DFT results

Formula & Space group & Case & experiment & Method & Volume [Å³ per atom] \\
\hline
BaCo2As2 & I4/mmm & +4.5% biaxial strain in the (001) plane & - & MACE-MPA-0 (machine-learned potential) & 20 \\
GeSn₂N₄ & P2₁/m & - & - & PET-OMAD-S+D3(BJ) (machine-learned potential) & 15 \\
rock-salt cadmium telluride & - & - & CdTe (F-43m): volume = 34.01 Å³/atom (diffraction) & GGA-PBEsol & 27 \\
CoNi₃Al₄ & P4/mmm & at 1.5 GPa & - & GGA-PBEsol & 12 \\
CsRbLi₄Br₆ & C2/m & - & - & GGA-PBEsol & 28 \\
CdIn₂Se₄ (cadmium indium selenide) & I-42m & - & - & GGA-PBE & 30 \\
Sc₂BiFeO₆ & R3 & - & - & MACE-MPA-0 (machine-learned potential) & 13 \\
WMo & Cmme & -0.8% biaxial strain in the (001) plane & - & r²SCAN & 16 \\